DFT results

With HSE, we obtain for CoRh3Fe2Ga2 in #69 a cell volume per atom of 13.3 Å^3/atom.
Calculations on BaTa2O6 (barium metatantalate) in #162 with MS2 yield a cell volume per atom of 15.7 Å^3/atom.
With PET-OMAD-S (machine-learned potential), we obtain for BaScCuTe3 in #63 a cell volume per atom of 28.2 Å^3/atom.
With HSE, we obtain for MnAlSn in Pnma (+1.6% biaxial strain in the (001) plane) a cell volume per atom of 15.3 Å^3/atom.
With vdW-DF, we obtain for CrIr3 in #221 a cell volume per atom of 14.4 Å^3/atom.
Calculations on Ti2RuZn in #123 with rev-vdW-DF2 yield a cell volume per atom of 14.8 Å^3/atom.
With HSE, we obtain for Hg3ZnSe4 in I-42m a cell volume per atom of 27.7 Å^3/atom.
Calculations on cubic perovskite barium lead oxide with GGA-PBEsol yield a cell volume per atom of 15.9 Å^3/atom. In the lab, BaPbO3 (C2/m) shows a volume of 15.47 Å³/atom (diffraction).
Calculations on ordered Zn2AsI0.5Br0.5 in #82 (-1.6% (100) biaxial strain) with r²SCAN yield a cell volume per atom of 25.8 Å^3/atom.
With r²SCAN+rVV10+SOC, we obtain for HfZr5Al3N3 in #8 a cell volume per atom of 16.2 Å^3/atom.
With GGA-PBEsol, we obtain for LaCuGe3 in #107 a cell volume per atom of 19.2 Å^3/atom.
Calculations on ordered In0.4Ga0.4Al0.2P in #44 with PET-OMat-S (machine-learned potential) yield a cell volume per atom of 22.9 Å^3/atom.
Calculations on K2CaH3F in #71 (+1% (001) biaxial strain) with PET-MAD-S 1.6 (machine-learned potential) yield a cell volume per atom of 19.8 Å^3/atom.
With GGA-PBEsol, we obtain for In2Ga5N7 in #119 a cell volume per atom of 12.5 Å^3/atom.
Calculations on Cu4Zn3Al in #139 with LDA yield a cell volume per atom of 12.0 Å^3/atom.
With r²SCAN, we obtain for PdSnSb2 in #65 a cell volume per atom of 24.7 Å^3/atom.
Calculations on LaCN2I in #11 with r²SCAN yield a cell volume per atom of 18.8 Å^3/atom.
With r²SCAN, we obtain for LaCuZn2Al in #44 a cell volume per atom of 19.1 Å^3/atom.
Calculations on MgTiN2 in R-3m (at 3 GPa) with B3PW91 yield a cell volume per atom of 9.6 Å^3/atom.
With PET-OMat-S+D3(BJ) (machine-learned potential), we obtain for SrZnAsI in R-3m a cell volume per atom of 29.2 Å^3/atom.
Calculations on ordered Ba2Si0.5Ge0.5O4 in #31 with rigid-ion Morse (force field) yield a cell volume per atom of 17.0 Å^3/atom.
Calculations on BaMnPF in P4/nmm with HSE yield a cell volume per atom of 21.8 Å^3/atom. In experiments on it, the volume is 20.75 Å³/atom (293 K, diffraction).
With MACE-MPA-0 (machine-learned potential), we obtain for V2TiSiC4 in #156 (uniaxial strain ε = +2.25% along [0001]) a cell volume per atom of 11.8 Å^3/atom.
With r²SCAN, we obtain for TaSi2C3 in #156 a cell volume per atom of 11.6 Å^3/atom.